Computed values

PBE+D3 predicts that rhodochrosite (MnCO3) (R-3c) (remark: D3 may have made this false) has an elastic constant C<sub>33</sub> of 120 GPa, an elastic constant C<sub>44</sub> of 39.4 GPa and an elastic constant C<sub>66</sub> of 57.9 GPa. When MnCO3 (R-3c) is measured, the C33 is 133 GPa (Brillouin scattering), the C44 is 44.5 GPa (Brillouin scattering) and the C66 is 66 GPa (Brillouin scattering).

r²SCAN+D3 gives blue gold (In<sub>2</sub>Au) an elastic constant C<sub>33</sub> of 101 GPa, an elastic constant C<sub>44</sub> of 26.3 GPa and an elastic constant C<sub>66</sub> of 26.3 GPa.

r²SCANh gives orthorhombic HfPbO<sub>3</sub> (Pbam) an elastic constant C<sub>33</sub> of 265 GPa, an elastic constant C<sub>44</sub> of 80.2 GPa and an elastic constant C<sub>66</sub> of 86.7 GPa.

revPBE predicts that YAG (Al<sub>5</sub>Y<sub>3</sub>O<sub>12</sub>) (Ia-3d) has an elastic constant C<sub>33</sub> of 285 GPa, an elastic constant C<sub>44</sub> of 102 GPa and an elastic constant C<sub>66</sub> of 102 GPa. Measurements on it find a C44 of 115 GPa (ultrasonic velocities).

vdW-DF2 predicts that rhombohedral B<sub>6</sub>O (R-3m) has an elastic constant C<sub>33</sub> of 451 GPa, an elastic constant C<sub>44</sub> of 180 GPa and an elastic constant C<sub>66</sub> of 233 GPa.

DFT (LDA) gives orthorhombic CaGeO<sub>3</sub> perovskite an elastic constant C<sub>33</sub> of 340 GPa, an elastic constant C<sub>44</sub> of 126 GPa and an elastic constant C<sub>66</sub> of 145 GPa.

HSEsol predicts that AlB2-type ZrB<sub>2</sub> has an elastic constant C<sub>33</sub> of 484 GPa, an elastic constant C<sub>44</sub> of 283 GPa and an elastic constant C<sub>66</sub> of 284 GPa. In the lab, it shows a C33 of 436 GPa (single crystal, 300 K, rectangular parallelepiped resonance), a C44 of 247.5 GPa (single crystal, 300 K) and a C66 of 255.4 GPa (single crystal, 300 K, rectangular parallelepiped resonance).

B3LYP predicts that titanite-type CaSi<sub>2</sub>O<sub>5</sub> (C2/c) has an elastic constant C<sub>33</sub> of 364 GPa, an elastic constant C<sub>44</sub> of 41.2 GPa and an elastic constant C<sub>66</sub> of 96.8 GPa.

BEEF-vdW gives orthorhombic Fe<sub>2</sub>Ca<sub>2</sub>O<sub>5</sub> (Pnma) an elastic constant C<sub>33</sub> of 187 GPa, an elastic constant C<sub>44</sub> of 59.2 GPa and an elastic constant C<sub>66</sub> of 56.6 GPa.

DFT-r2SCAN predicts that zinc-blende InAs (F-43m) has an elastic constant C<sub>33</sub> of 82.3 GPa, an elastic constant C<sub>44</sub> of 38.4 GPa and an elastic constant C<sub>66</sub> of 38.4 GPa. As measured, InAs (F-43m) has a C44 of 39.59 GPa (zinc blende, 300 K).

SCAN predicts that tetragonal zircon BiVO4 (I41/amd) has an elastic constant C<sub>33</sub> of 287 GPa, an elastic constant C<sub>44</sub> of 36.9 GPa and an elastic constant C<sub>66</sub> of 8.7 GPa.

r²SCAN+rVV10 predicts that YGG (Ga<sub>5</sub>Y<sub>3</sub>O<sub>12</sub>) has an elastic constant C<sub>33</sub> of 294 GPa, an elastic constant C<sub>44</sub> of 94.1 GPa and an elastic constant C<sub>66</sub> of 94.1 GPa. When it is measured, the C44 is 95.5 GPa (garnet, single crystal, 300 K).

AM05 predicts that A15 V<sub>3</sub>Si has an elastic constant C<sub>33</sub> of 252 GPa, an elastic constant C<sub>44</sub> of 78.3 GPa and an elastic constant C<sub>66</sub> of 78.3 GPa. Measurements on it find a C44 of 80.9 GPa (300 K).

AM05 gives rutile GeO<sub>2</sub> (P4<sub>2</sub>/mnm) an elastic constant C<sub>33</sub> of 537 GPa, an elastic constant C<sub>44</sub> of 142 GPa and an elastic constant C<sub>66</sub> of 238 GPa. In experiments on it, the C33 is 599.4 GPa (single crystal, ultrasonics), the C44 is 161.5 GPa (rutile structure, 298 K) and the C66 is 258.4 GPa (single crystal, ultrasonics).

vdW-DF-cx predicts that skutterudite CoAs<sub>3</sub> has an elastic constant C<sub>33</sub> of 266 GPa, an elastic constant C<sub>44</sub> of 81.5 GPa and an elastic constant C<sub>66</sub> of 81.5 GPa.

vdW-DF2 gives wolframite NbInO<sub>4</sub> an elastic constant C<sub>33</sub> of 250 GPa, an elastic constant C<sub>44</sub> of 64.3 GPa and an elastic constant C<sub>66</sub> of 43.4 GPa.

AM05 gives mullite-type Ga<sub>4</sub>Bi<sub>2</sub>O<sub>9</sub> an elastic constant C<sub>33</sub> of 199 GPa, an elastic constant C<sub>44</sub> of 61.5 GPa and an elastic constant C<sub>66</sub> of 69.9 GPa.

MS2 gives zhangpeishanite (BaClF) an elastic constant C<sub>33</sub> of 63.6 GPa, an elastic constant C<sub>44</sub> of 20.3 GPa and an elastic constant C<sub>66</sub> of 23.4 GPa. Experiment gives it a C33 of 65.6 GPa (sound velocities), a C44 of 20.4 GPa (sound velocities) and a C66 of 23.8 GPa (sound velocities).

BLYP gives NZP-type RbTi<sub>2</sub>P<sub>3</sub>O<sub>12</sub> an elastic constant C<sub>33</sub> of 208 GPa, an elastic constant C<sub>44</sub> of 73.1 GPa and an elastic constant C<sub>66</sub> of 48.9 GPa.

r²SCAN+D3 predicts that SmScO3 (Pnma) has an elastic constant C<sub>33</sub> of 301 GPa, an elastic constant C<sub>44</sub> of 90.1 GPa and an elastic constant C<sub>66</sub> of 110 GPa.

OFR2 gives AlAs an elastic constant C<sub>33</sub> of 114 GPa, an elastic constant C<sub>44</sub> of 54.7 GPa and an elastic constant C<sub>66</sub> of 54.7 GPa. In experiments on AlAs (F-43m), the C44 is 57.2 GPa (zinc blende, 300 K).

PBE0 predicts that karrooite (Ti<sub>2</sub>MgO<sub>5</sub>) (Cmcm) has an elastic constant C<sub>33</sub> of 276 GPa, an elastic constant C<sub>44</sub> of 83.8 GPa and an elastic constant C<sub>66</sub> of 57.6 GPa.

DFT (LDA) predicts that orthorhombic MnEuO<sub>3</sub> (Pnma) has an elastic constant C<sub>33</sub> of 293 GPa, an elastic constant C<sub>44</sub> of 96.6 GPa and an elastic constant C<sub>66</sub> of 96.2 GPa.

vdW-DF3-opt2 gives Al an elastic constant C<sub>33</sub> of 111 GPa, an elastic constant C<sub>44</sub> of 30.4 GPa and an elastic constant C<sub>66</sub> of 30.4 GPa. Measurements on it find a C44 of 28.2 GPa (300 K).